Computed values

compound & space group & system & experiment & functional & remark & result \\
\hline
theta-alumina & - & - & Al2O3 (corundum, R-3c): band gap 9.1 eV (300 K, normal-incidence specular reflectance) & GW (G0W0@PBE) & - & calculated minimum direct energy gap 7.547 eV \\
Ag2O3 & Fdd2 & - & - & PBEsol & - & distance from Ag to its farthest first-shell neighbor 2.036 Å \\
AlTaO$_{4}$ (aluminum tantalate) & P-4m2, no. 115 & - & AlTaO4 (C2/m): volume 11.73 Å³/atom (diffraction) & PBE & - & V/N 10 Å3/atom \\
Pb$_{2}$Cd$_{3}$ZnSe$_{6}$ & P4/mmm, no. 123 & P = 2 GPa & - & r²SCAN & - & DOS near E$_{F}$ (about ±0.4 eV) 0.114 states/eV per atom \\
In$_{2}$Ga$_{2}$AlSb$_{5}$ & Imm2, no. 44 & - & - & PBE & - & K$_{0}$ 42 GPa \\
HgZnSeTe & R3m, no. 160 & uniaxial [11-20] strain of +1% & - & Stillinger-Weber (force field) & without LO-TO splitting & highest phonon wavenumber at q = 0 (without LO–TO splitting) 290 cm-1 \\
Ba$_{2}$HfTaO$_{6}$ & P4/mmm, no. 123 & uniaxial [001] strain of -1.2% & - & PBE & - & avg. transverse strain ε$_{T}$ 0.243 % \\
MgCo$_{6}$Ga$_{6}$ & P6/mmm, no. 191 & - & - & PBE & - & lattice parameter a 4.989 Å; unit-cell edge length c 8.096 Å \\
ScIn3Ga2As6 & Cm & - & - & LDA & doubtful: it includes the strain energy of another functional's geometry & heat of formation -0.3 eV/atom \\
LuSnPBr & R3m, no. 160 & uniaxial [0001] strain of -0.75% & - & r²SCAN & - & DOS near E$_{F}$ (about ±0.2 eV) 0.530 states/eV per atom; mean Fermi velocity ⟨v$_{F}$⟩ 2.603 10⁵ m/s \\
Y$_{3}$InGa$_{3}$AlN$_{8}$ & Pm, no. 6 & [001] axis strained by +3%, remaining dimensions unchanged & - & PBE & - & average electron effective mass 0.22 m0 \\
Pb$_{6}$HgZnSe$_{8}$ & P2/m, no. 10 & -2.4% (001) biaxial strain & - & MACE-MPA-0 (machine-learned potential) & - & V/N 29 Å3/atom \\
TaSbO$_{5}$ & Amm2, no. 38 & - & - & TPSS & - & average electron effective mass 0.46 m0 \\
CsCl-type IrAl & - & - & - & r²SCAN & - & mean Fermi velocity ⟨v$_{F}$⟩ 5.045 10⁵ m/s; unscreened plasma energy averaged over polarisation directions 4.349 eV; orientationally averaged ρλ figure of merit 24.10 10⁻¹⁶ Ω m² \\
SnSi4C5 & R3m & at 3 GPa & - & GFN1-xTB (tight binding) & - & V/N 11 Å3/atom \\
YScAl$_{2}$O$_{6}$ & P2$_{1}$/c, no. 14 & - & - & PBE & - & hole effective mass (harmonic mean over directions) 1.196 m0 \\
GeSe (germanium selenide) & - & isolated sheet, biaxial in-plane strain ε = +6% & - & HSE06@PBE & - & calculated band gap E$_{g}$ 2.0 eV \\
2H-tungsten diselenide & - & +1% (0001) biaxial strain & - & SevenNet-l3i5+D3(BJ) (machine-learned potential) & - & total energy per atom referenced to zero strain 2.725 meV atom⁻¹; mean in-plane stress (negative in compression) 2.154 GPa \\
4H-zinc sulfide & P6$_{3}$mc, no. 186 & - & band gap 3.85 eV (4H) & HSE06@PBE & - & calculated band gap E$_{g}$ 3.4 eV \\
CrAsSe$_{4}$ & - & isolated sheet & - & r²SCAN & - & net magnetization 0.4 μ_B/atom \\
B1 silicon carbide & - & - & - & MS2 & doubtful: it includes the strain energy of another functional's geometry & ΔE relative to Pmm2 -315.8 meV atom⁻¹ \\
Ta$_{2}$Co$_{3}$Ag & R-3m, no. 166 & - & - & MACE-MPA-0 (machine-learned potential) & - & c$_{44}$ 61.45 GPa; Poisson's ratio (Hill) 0.347; isotropic aggregate V$_{P}$ 4.837 km/s; transverse wave speed c$_{T}$ in a polycrystalline solid 2.340 km/s; θ$_{D}$ from the mean sound velocity 325.4 K \\
PbHgSe$_{2}$ & Cm, no. 8 & - & - & LDA & doubtful & hole effective mass (harmonic mean over directions) 0.381 m0 \\
Rb4WS4 & P-43m & - & - & PET-OMat-S (machine-learned potential) & - & polycrystalline shear modulus in the Voigt-Reuss-Hill approximation 6.02 GPa; VRH-averaged elastic modulus E 15.07 GPa; c$_{11}$ 17.54 GPa; c$_{12}$ 6.40 GPa; c$_{44}$ 6.34 GPa; Poisson's ratio (Hill) 0.252 \\
FeNiAsBr & P3m1 & - & - & MACE-MPA-0 (machine-learned potential) & without LO-TO splitting & highest phonon wavenumber at q = 0 (without LO–TO splitting) 214 cm-1 \\
InGaO$_{3}$ & Cm, no. 8 & - & InGaO3 (P63/mmc): volume 11.42 Å³/atom (diffraction) & SevenNet-0 (machine-learned potential) & - & V/N 13 Å3/atom \\
CdZnSeTe & Pmm2 & - & - & PET-OMat-S+D3(BJ) (machine-learned potential) & - & min. optical phonon freq. at Γ (imag. as negative) 41.20 cm-1 \\
CdMnTi$_{2}$O$_{6}$ & R3, no. 146 & (0001)-plane biaxial strain: +1.5%, cell clamped out of plane & - & LDA & - & max. atomic spin moment m$_{s}$ 4.661 Bohr magnetons \\
SrFeO2 & P4/mmm & spins alternating (110) planes & - & WC & doubtful & DOS near E$_{F}$ (about ±0.4 eV) 0.398 states/eV per atom \\
ordered Hg$_{0.25}$Cd$_{0.75}$S & Cm, no. 8 & - & - & PBE & - & V/N 26 Å3/atom \\
SrPbHf$_{2}$O$_{6}$ & P4/mmm, no. 123 & - & - & PBEsol & - & K$_{0}$ 173 GPa \\
AlCoNi & P3m1, no. 156 & - & - & MACE-MPA-0 (machine-learned potential) & - & V/N 12 Å3/atom \\